compound; symmetry; system; theory; calculated band gap [eV]; lab value
zinc-blende GaP; F-43m; (110) surface, 11.7 Å film; PBE; 1.20; bulk GaP (cubic, F-43m): band gap = 2.26 eV (300 K)
Zn2SnO4; Pbam; (010) surface, 4.9 Å film; HSE06@PBE; 3.42; -
2H-AlN (11-20) surface; -; 6.3 Å thick layer; PBE0@PBE; 4.71; bulk AlN (adamantine, P63mc): band gap = 6.2 eV (300 K)
SnHfS2Se2; Pm; 2D slab, 1-layer-thick film; HSE06; 0.18; -
GeSiO4 (010) surface; Cmmm; 9.2 Å thick layer; HSE06@PBE; 3.74; -
Ga2Al6Te3Se5; Pm; -; LDA; 0.83; -
sylvite (KCl); -; (001) surface plane, 9.4 Å thick layer; PBE0@PBE; 6.99; bulk KCl (Fm-3m): optical gap = 7.8 eV (lowest absorption peak)
ZnCd2Te3 (110) surface; Cmc21; 8.8 Å thick layer; HSE06@PBE; 2.50; -